Calculated properties

When ZnTe (F-43m) is measured, the band gap is 2.25 eV (cubic, 300 K).
Task: estimate the GGA-PBEsol result for ZnTe (zinc telluride) [F-43m].
Answer: calculated E_gap 1.2 eV

Task: estimate the r²SCAN result for NbBe2N3 [Cc].
Answer: magnetic moment per atom 0.0 Bohr magnetons per atom

Task: estimate the HSE result for ZrNa2Ge2O7 [P-1].
Answer: mean atomic volume 14 A^3/atom

Experimentally, NaCl (Fm-3m) has a volume of 21.99 Å³/atom (293 K, diffraction).
Q: What does r2SCAN+rVV10 give for rock-salt NaCl [Fm-3m]?
A: The mean atomic volume is 22 A^3/atom.

Q: What does r2SCAN+rVV10 give for SnO·2H2O [Cmc21]?
A: The density ρ is 3.25 g/cm³, the decomposition energy ΔEd (compound minus competing phases) is 90 meV per atom and the cohesive energy is 3.75 eV/atom.

Q: What does r²SCAN give for Zn2P2S6 (zinc hexathiohypodiphosphate) [C2/m] (remark: the crystal is unstable)?
A: The negative of the reaction energy for O2 uptake is 6.37 eV per molecule.

Task: estimate the r²SCAN result for Ni3K2F9 [P-3m1].
Answer: mean atomic volume 13 A^3/atom

Q: What does r²SCAN give for PdAg2Cl6 [P-31m]?
A: The ε∞ (r2SCAN) is 15.29.

Task: estimate the GGA-PBE result for VCoLa2O6 [P21/c].
Answer: mean atomic volume 12 A^3/atom

Task: estimate the r²SCAN result for CsSi2BO6 [Pm].
Answer: density ρ 3.49 g/cm³, decomposition energy ΔEd (compound minus competing phases) 102 meV per atom and cohesive energy 6.08 eV/atom

Q: What does HSE give for NaRbO [P4/nmm]?
A: The calculated smallest direct band-gap energy Eg,dir is 3.72 eV, the density ρ is 3.83 g/cm³ and the decomposition energy ΔEd (compound minus competing phases) is 4 meV per atom.

Task: estimate the r2SCAN+U result for FeMnO3 [P-1].
Answer: mean atomic volume 10 A^3/atom

Experimentally, AgAlO2 (P63/mmc) has a volume of 11.09 Å³/atom (diffraction).
Task: estimate the GGA-PBE result for alpha-silver aluminum oxide.
Answer: mean atomic volume 11 A^3/atom

In the lab, Na3PS4 (P-421c) shows a band gap of 4.05 eV (powder, UV-vis diffuse reflectance).
Task: estimate the HSE result for Na3PS4 [I-43m].
Answer: calculated E_gap 3.3 eV

Q: What does r2SCAN, on the structure from r2SCAN+rVV10, of the electrons alone give for Pd2SeS3 [P1]?
A: The n_r2SCAN is 3.467 and the r2SCAN birefringence is 1.321.

Q: What does r²SCAN give for AlNi6Ta [P63/mmc]?
A: The mean atomic volume is 11 A^3/atom.

Task: estimate the HSE result for ThBaF6 [P-6m2].
Answer: ΔEf -4.1 eV/atom

Q: What does r²SCAN give for Cd2Y [I4/mmm]?
A: The density ρ is 7.22 g/cm³, the decomposition energy ΔEd (compound minus competing phases) is 108 meV per atom, the cohesive energy is 2.36 eV/atom and the density of states at the Fermi level is 0.60 per eV per atom.

Q: What does r2SCAN+rVV10 give for Cr2BrCl5 [Cm]?
A: The mean atomic volume is 23 A^3/atom.

Q: What does GGA-PBE give for TaTlO3 [R-3]?
A: The magnetic moment per atom is 0.0 Bohr magnetons per atom.

Task: estimate the RPBE result for Au4BrCl3 [Pmm2] (compare: mixture).
Answer: RPBE band gap 3.04 eV

Q: What does r2SCAN+rVV10 give for Cs2LiAuI6 [I4/mmm]?
A: The density ρ is 5.04 g/cm³, the decomposition energy ΔEd (compound minus competing phases) is 52 meV per atom and the cohesive energy is 2.57 eV/atom.

Task: estimate the r²SCAN result for Ga4V2Lu [I4/mmm].
Answer: mean atomic volume 16 A^3/atom

Q: What does r²SCAN give for AuPtK [Imma]?
A: The magnetic moment per atom is 0.0 Bohr magnetons per atom.

Task: estimate the HSE result for (HBr)2(SBr2) [C2].
Answer: calculated smallest direct band-gap energy Eg,dir 3.10 eV

Measurements on SnLi (ζ) find a formation enthalpy of -70.2 kJ/mol.
Task: estimate the GGA-PBE result for SnLi [P2/m].
Answer: ΔEf -0.3 eV/atom

Task: estimate the rev-vdW-DF2 result for Lu4N2Se3 [C2/m].
Answer: ΔEf -1.8 eV/atom

Task: estimate the r2SCAN+rVV10 result for MnSbS2Br [C2/m].
Answer: ΔEf -0.8 eV/atom

Task: estimate the GGA-PBE result for hexagonal dirubidium hexafluoromanganate.
Answer: highest magnetic moment on any atom 2.39 Bohr magnetons, magnetization 0.22 T and magnetic energy difference ΔE = E_other − EFM (lowest-energy other order) 0.0 meV per magnetic atom

Task: estimate the r²SCAN result for La3RbO5 [R3m].
Answer: ΔEf -3.3 eV/atom

Q: What does r2SCAN+rVV10 give for OsP [Pnma]?
A: The ΔEf is -0.2 eV/atom.

Q: What does r2SCAN+rVV10 give for AuLuSe2 [P2/c]?
A: The mean atomic volume is 25 A^3/atom.